Simulation summary

compound	symmetry	system	expt.	functional	calculated VBM–CBM gap [eV]
MoW3S8	R3m	-	Mo0.25W0.75S2 (R3m): band gap 2.27 eV (nanostructure, 1 layer, 295 K, scanning tunnelling spectroscopy)	r²SCAN	1.09
trigonal ordered Ta₀.₂₅Nb₀.₇₅Cr₂	P3m1	-	-	GGA-PBEsol	0.00
triclinic Al₇P₃Sb₂As₂	P1	-	-	PBE+D3	1.31
monoclinic KSbO₂(001) slab	C2/c	film thickness 9.2 Å	-	HSE	2.98